Simulation summary

C4H3BrN2 (space group P21/c) (at 2 GPa) was studied in HSE06+D3(BJ), where its computed direct gap E_g,dir equals 4.412 eV.
Within GGA-PBEsol, CrGeAl2 (space group I4/mmm) (at 10 GPa) is found to have a volume of 13.2 A^3/atom.
Within HSE, RhAgP2O8 (space group C2/m) (+3% biaxial strain in the (001) plane) is found to have a net spin moment of 0.00 μ_B/atom.
Within HSE03, hcp Li (space group P63/mmc) is found to have an electronic DOS in a window of about ±0.2 eV centered on the Fermi energy of 0.437 states/eV per atom, a mean Fermi velocity ⟨v_F⟩ of 8.948 10⁵ m/s and a ΔE vs. BCC of -4.75 meV atom⁻¹.
21R-SiC (space group R3m) (at 6 GPa) was studied in PET-MAD-S 1.6 (machine-learned potential), where its volume equals 10.1 A^3/atom. Measurements on SiC (P3m1) at ambient pressure find a volume of 10.34 Å³/atom (diffraction).
Within rev-vdW-DF2, monoclinic PdV2Se6 (space group No. 12) is found to have a volume of 19.7 A^3/atom.
trigonal ordered Cs0.5Rb0.5Te0.5Se0.5 (space group No. 156) was studied in PET-OMat-S (machine-learned potential), where its ΔE_f equals -0.92 eV per atom.
AlBN2 (space group P3m1) (-0.75% biaxial strain in the (0001) plane) was studied in GGA-PBEsol, where its energy difference ΔE with respect to the unstrained lattice equals 1.731 meV atom⁻¹ and its half-trace of the in-plane stress tensor (compression negative) equals -4.318 GPa.